Calculated properties

InBPSb [R3m] by DFT-PBEsol => lattice constant a 3.899 Å, c-axis lattice parameter 19.58 Å, density 5.381 g/cc, avg. NN distance rNN 2.187 Å, distance from phosphorus to the closest atom in its first coordination shell 1.950 Å, distance from P to its farthest first-shell neighbor 1.950 Å
rock-salt CaS [Fm-3m, No. 225] by DFT-PBE => formation energy per atom -2.15 eV per atom [measured: formation enthalpy = -2.5 eV/atom (cubic)]
3C-SiC by PBE+D3(BJ) => mean atomic volume 10.3 A^3/atom [measured: volume = 10.35 Å³/atom (diffraction)]
AlB3N4 [Cm] by DFT-PBEsol => bulk elastic modulus 308 GPa
CsCl-type RuSi [Pm-3m, No. 221] by PET-MAD-S 1.6 (machine-learned potential) => mean atomic volume 12.4 A^3/atom
cubic BiSc4Sb3 [Pm-3m, No. 221] by DFT-PBEsol => transverse sound velocity vt of the polycrystalline aggregate 2.378 km/s, Debye temperature (elastic) 270.1 K
AlB2-type TiB2 [P6/mmm, No. 191], (0001) in-plane biaxial strain of -3% by PET-MAD-S 1.6 (machine-learned potential) => E_strained − E_unstrained 29.52 meV per atom, average in-plane normal stress (+ tensile, − compressive) -19.29 GPa
antiperovskite Ni3CdC [Pm-3m] by DFT-PBEsol => formation energy per atom -0.04 eV per atom
cubic Hg3Zr [Pm-3m, No. 221] by PET-OMAD-S (machine-learned potential) (remark: without LO-TO splitting) => highest-frequency Γ mode without LO–TO splitting 140 1/cm
CsCl-type RuTi by optB88-vdW => density of states N(E) averaged over approximately EF ± 0.2 eV 0.282 states/eV per atom, Fermi-surface average of vF 6.415 10⁵ m/s
MgZnO2 [P-6m2], -3% biaxial strain in the (0001) plane, other dimensions held by DFT-PBEsol => calculated Eg 1.47 eV [measured: Mg0.5Zn0.5O (alloy): band gap = 4.5 eV (film)]
cubic SnAg3 [Pm-3m, No. 221] by DFT-PBEsol => density 10.10 g/cc, avg. NN distance rNN 2.951 Å, lattice constant a 4.174 Å, average of the 12 shortest interatomic distances from the Ag site 2.951 Å [measured: SnAg3 (Pmmn): density = 9.83 g/cm³ (aged filings)]
tetragonal Ru3Al2Ti [P4/mmm, No. 123] by MACE-MPA-0 (machine-learned potential) => stiffness matrix element C44 107.1 GPa, VRH Poisson's ratio 0.258, vL (polycrystal) 6.696 km/s, transverse sound velocity vt of the polycrystalline aggregate 3.822 km/s, Debye temperature (elastic) 525.6 K
tetragonal Ga2PN [P-4m2, No. 115] by PET-MAD-S 1.6 (machine-learned potential) => mean atomic volume 15.5 A^3/atom
tetragonal NbHfC2 [P4/mmm, No. 123], 1:1 superlattice by PET-OMAD-S (machine-learned potential) => formation energy per atom -0.85 eV per atom
zinc-blende GaP by GW (G0W0 from PBE) => calculated minimum vertical band gap 2.790 eV [measured: smallest direct gap = 2.78 eV (zincblende, 300 K)]